Calculated properties

As measured, C4H10Br2CuN10 (P-1) at ambient pressure has a volume of 11.06 Å³/atom (295 K, diffraction).
Task: estimate the MACE-MPA-0+D3(BJ) (machine-learned potential) result for C4H10Br2CuN10 (P-1) (at 4 GPa).
Answer: volume per atom 10.1 Å^3/atom

Q: What does TM give for CsCl-type RhFe?
A: The theoretical VBM–CBM gap is 0.00 eV.